Computed values

Compound  Space group  System  Functional  Remark  Result  experiment
YCl  -  sheet  PBEsol+SOC  -  work function φ 4.74 eV  -
monoclinic Hf$_3$Ti$_2$Zr$_2$Si$_5$  No. 5  at 6 gigapascals  PBEsol  -  mean atomic volume 16.5 Å^3/atom  -
trigonal BeCdSSe  No. 156  -  vdW-DF-cx  doubtful  lowest ω$_{opt}$(Γ) (< 0 if imaginary) 60.33 1/cm  -
MnNiPt2O6  Pbam  -  PBE+U  -  max. atomic spin moment m$_s$ 3.680 Bohr magnetons  -
monoclinic AlGaInP$_3$  No. 8  +1.6% biaxial strain parallel to (100), zero out-of-plane strain  rev-vdW-DF2  -  hole eff. mass (directional harmonic avg.) 0.221 m_e  -
triclinic AuO$_2$F$_6$  No. 2  -2% uniaxial deformation along [100]  rev-vdW-DF2  -  mean atomic volume 12.9 Å^3/atom  unstrained AuO2F6 (P-1): volume 13.06 Å³/atom (diffraction)
rhombohedral Zr$_3$Na$_2$Cl$_8$  No. 160  -  PBEsol  -  mean atomic volume 23.1 Å^3/atom  -
orthorhombic ZnCdCa  No. 46  -3% equibiaxial strain in (001)  PBE  -  mean atomic volume 23.2 Å^3/atom  -
orthorhombic AlCuAg  No. 44  +1% uniaxial deformation along [001]  PBE  -  maximum distance from Cu to its first-shell neighbors 3.222 Å; average Poisson strain -0.416 %  -
trigonal Al$_3$CoIr$_4$  No. 156  -  PBEsol  -  magnetic moment per atom 0.12 μB/atom  -
BaSrHfPbO6  P42/mmc  -  PW91  doubtful: it includes the strain energy of another functional's geometry  enthalpy of formation -2.51 eV/atom  -
tetragonal AlSi$_2$NbO$_8$  No. 119  -  HSEsol  -  computed min. direct gap 5.176 eV  -
PbGe  F-43m  -  PET-OMAD-S (machine-learned potential)  -  B$_0$ 39 GPa  -
trigonal Cd$_2$SSe  No. 156  at 1 gigapascals  HSE06@PBE  -  computed VBM–CBM gap 1.65 eV  -
trigonal SnZnS$_3$  No. 156  P3m1 symmetry prior to optimization  revPBE+D3  doubtful: it includes the strain energy of another functional's geometry  enthalpy of formation -0.56 eV/atom  -
InAlAsSb  P3m1  -  PW91  -  enthalpy of formation -0.26 eV/atom  -